{"formula": "α-GeTe", "sg": "R3m", "xc": "RPBE", "theoretical lowest direct band-gap energy E_dir [eV]": 0.879}
{"formula": "α-AlF3", "xc": "GLLB-SC", "theoretical lowest direct band-gap energy E_dir [eV]": 13.52, "measured": "band gap 11.0 eV (approximate value)"}
{"formula": "cubic Ba1 O6 Sr1 Ti2", "sg": "Fm-3m", "xc": "DFT (PBE)", "theoretical lowest direct band-gap energy E_dir [eV]": 1.807, "measured": "Ba1 O6 Sr1 Ti2 (alloy, Pm-3m): smallest direct gap 3.96 eV (film, optical transmittance)"}
{"formula": "tetragonal Ge1 Si5", "sg": "I-4m2", "case": "at 4 GPa", "xc": "AM05", "theoretical lowest direct band-gap energy E_dir [eV]": 0.491}
{"formula": "rhombohedral O6 Si1 Sn1 Zn2", "sg": "R3", "xc": "PBE0@PBE", "theoretical lowest direct band-gap energy E_dir [eV]": 5.137}
{"formula": "Sr2In2O5", "sg": "Ima2", "case": "on the lattice of Ba2In2O5", "xc": "HSE06 hybrid DFT", "theoretical lowest direct band-gap energy E_dir [eV]": 2.071}
{"formula": "InAl3N4", "sg": "P3m1", "case": "at 15 GPa", "xc": "PBE0@PBE", "theoretical lowest direct band-gap energy E_dir [eV]": 3.467}
{"formula": "tetragonal In1 Li1 Se2", "sg": "P-4m2", "xc": "B3PW91", "theoretical lowest direct band-gap energy E_dir [eV]": 2.430, "measured": "In1 Li1 Se2 (orthorhombic, Pna21): band gap 2.86 eV (direct)"}
{"formula": "Sb2 Te3", "case": "2D sheet, uniaxially strained in-plane by +1%, normal to a shortest lattice vector", "xc": "DFT-LDA", "theoretical lowest direct band-gap energy E_dir [eV]": 0.761}
{"formula": "LaGaSc2O6", "sg": "R3", "xc": "r²SCAN0", "theoretical lowest direct band-gap energy E_dir [eV]": 7.341}
{"formula": "ZrSi3O8", "sg": "Pmmm", "xc": "DFT (PBE)", "theoretical lowest direct band-gap energy E_dir [eV]": 1.153}
{"formula": "BiSb3Se4Te2", "case": "sheet, +1.6% biaxial strain in its plane", "xc": "r²SCAN+rVV10", "theoretical lowest direct band-gap energy E_dir [eV]": 1.183}